intermetallic Nb5Mn4Ru (space group No. 123) by DFT-r2SCAN → calculated band gap 0.0 eV
thallium lead bromide TlPbBr3 (space group No. 221) by LAK → calculated band gap 1.8 eV
YCoIn (space group C2/m) by DFT-PBEsol → calculated band gap 0.0 eV
thulium manganese germanide TmMn2Ge2 (space group No. 139) by DFT-PBEsol → calculated band gap 0.0 eV
Sc5HfN5 (space group C2/m), at 6 GPa by DFT-PBEsol → calculated band gap 0.0 eV
intermetallic NiAl2 (space group No. 225) by DFT-HSE06 → calculated band gap 0.0 eV
Si2C3 (space group No. 74), (010)-plane biaxial strain: +0.8% by HSE06+D3(BJ) → calculated band gap 0.0 eV
rubidium cadmium lead telluride Rb2CdPbTe4 (space group No. 121) by DFT-r2SCAN → calculated band gap 0.3 eV
zirconium tantalum nickel silicide Zr2TaNi4Si4 (space group No. 44) by DFT-PBEsol → calculated band gap 0.0 eV
lutetium silver oxide LuAgO2 (space group No. 194) by r2SCAN+rVV10 → calculated band gap 2.5 eV
copper niobium oxide CuNbO3 (space group No. 12) by DFT-HSE06 → calculated band gap 2.3 eV; vs observed: band gap 2.0 eV (monoclinic)
SnGeSe2 (space group No. 31), uniaxial ε_[100] = +1%, ε⊥ = 0 by DFT (LDA) → calculated band gap 0.5 eV
CuGeO3 (space group No. 14), (001)-plane biaxial strain: +3% by BEEF-vdW → calculated band gap 0.0 eV; vs observed: unstrained CuGeO3 (Pmma): optical gap 3.5 eV (roughly, at an unstated temperature, from the absorption edge)
barium hafnium zirconium antimonide Ba2HfZrSb4 (space group No. 10) by DFT-HSE06 → calculated band gap 0.0 eV
Mg2Cd8S6TeSe3 (space group No. 6), P = 4 GPa by DFT-HSE06 → calculated band gap 1.9 eV
Ag2FeCuP2O8 (space group No. 81), lattice parameters set to Ag2FeCuAs2O8 values by DFT (LDA) → calculated band gap 0.0 eV
PuPt (space group Pm-3m) by DFT-HSE06 → calculated band gap 0.0 eV
lead platinum oxide PbPtO4 (space group No. 109), lattice parameters set to SnPtO4 values by DFT-HSE06 → calculated band gap 2.4 eV
intermetallic MgLuPd4In2 (space group No. 166) by AM05 → calculated band gap 0.0 eV
chromium gallium germanide Cr6GaGe (space group No. 200), (001)-plane biaxial strain: +2.4% by DFT-r2SCAN → calculated band gap 0.0 eV
intermetallic W3Ta2MoAl2 (space group No. 6) by HSE12s → calculated band gap 0.0 eV
GeH3BCl5NSi (space group No. 11), P = 1 GPa by evGW@r2SCAN → calculated band gap 8.3 eV
intermetallic CoFe (space group No. 164) by DFT-HSE06 → calculated band gap 0.0 eV; vs observed: CoFe (phase not stated): band gap 0 eV (metallic, no gap)
In3BP4 (space group No. 166), P = 6 GPa by DFT (LDA) → calculated band gap 0.0 eV
intermetallic PtAlIn (space group No. 129), +1.5% axial strain in the [100] direction by DFT (LDA) → calculated band gap 0.0 eV
Ag2MnSiSe4 (space group No. 82), lattice parameters set to Na2MnSiSe4 values by PBEsol+DMFT → calculated band gap 1.0 eV
intermetallic Zn2GaMg (space group No. 51), +2% axial strain in the [001] direction by r2SCAN+SOC → calculated band gap 0.0 eV
Co5Al6 (space group Immm), +0.8% uniaxial strain along [100] by HSE12s → calculated band gap 0.0 eV
CdSnAsSb (space group No. 9) by DFT (LDA) → calculated band gap 0.0 eV
IrSbTe (space group No. 198), (111)-plane biaxial strain: +2% by DFT-HSE06 → calculated band gap 1.2 eV
sodium vanadium telluride Na3VTe4 (space group No. 217) by DFT-HSE06 → calculated band gap 0.9 eV
hexagonal delafossite ScCuO2, +1.2% shear deformation between [1-100] and [11-20] by DFT-PBEsol → calculated band gap 2.3 eV; vs observed: unstrained ScCuO2 (phase not stated): optical gap 3.3 eV